DFT results

| Compound | Space group | Case | Method | Remark | Result | lab value |
|---|---|---|---|---|---|---|
| ordered Ga0.5Al0.5Se | I4/mcm | - | PET-MAD-S 1.6 (machine-learned potential) | - | lowest optical phonon at the zone centre (negative if imaginary) -48.78 cm⁻¹ | - |
| PtTa2S4Se2 | C2/m | -1.2% uniaxial strain along [010] | rev-vdW-DF2 | - | density of states within about 0.2 eV of the Fermi level 0.158 states/eV per atom; energy relative to the unstrained cell 1.582 meV/atom; uniaxial stress, positive in tension -1.961 GPa | - |
| HfSc2PdCu2Zn3 | Amm2 | +1.5% biaxial strain in the (001) plane | DFT (PBEsol) | - | volume 16 Å³ per atom | - |
| AgCu2GaS4 | Pmn21 | - | PET-MAD-S 1.6 (machine-learned potential) | - | energy of formation -0.4 eV per atom | - |
| TaCo3Al2 | P4/mmm | - | MACE-MPA-0 (machine-learned potential) | - | energy of formation -0.5 eV per atom | - |
| MnRh2Si | Fm-3m | - | DFT (PBEsol) | - | density of states within about 0.2 eV of the Fermi level 0.519 states/eV per atom; mean Fermi velocity 3.756 10⁵ m/s; spin polarisation near the Fermi level 1.91 %; shear modulus (Hill average) 39.36 GPa; Young's modulus (Hill average) 111.9 GPa; elastic constant C11 248.0 GPa | - |
| FeCoPtNi | Pmmm | - | DFT-LDA | - | net moment 1.3 μB per atom | Fe0.25Co0.25Ni0.25Pt0.25 (alloy, Fm-3m): saturation moment per atom = 1.464 μB (magnetization isotherm at 50 K) |
| Si2Ge3 | R3m | - | Tersoff (force field) | - | volume 22 Å³ per atom | - |
| Pb6Se5S | P-62m | - | r2SCAN meta-GGA | - | lattice constant a 7.359 Å; lattice constant c 7.519 Å; density 7.864 g/cm³; mean distance to the nearest neighbour 3.063 Å | - |
| CuAsSe4 | C2/c | - | MS-B86bl | - | density of states within about 0.4 eV of the Fermi level 0.215 states/eV per atom | - |
| Ag2Pt2Ga | Immm | - | PET-MAD-S 1.6 (machine-learned potential) | without LO-TO splitting | top optical phonon 276 cm⁻¹ | - |
| ordered Cd0.5Zn0.5S | P4/mmm | - | PET-OMAD-S (machine-learned potential) | - | elastic constant C44 38.49 GPa; Poisson's ratio (Hill average) 0.290; longitudinal speed of sound in a polycrystal 4.972 km/s; transverse speed of sound in a polycrystal 2.705 km/s; elastic Debye temperature 343.1 K | - |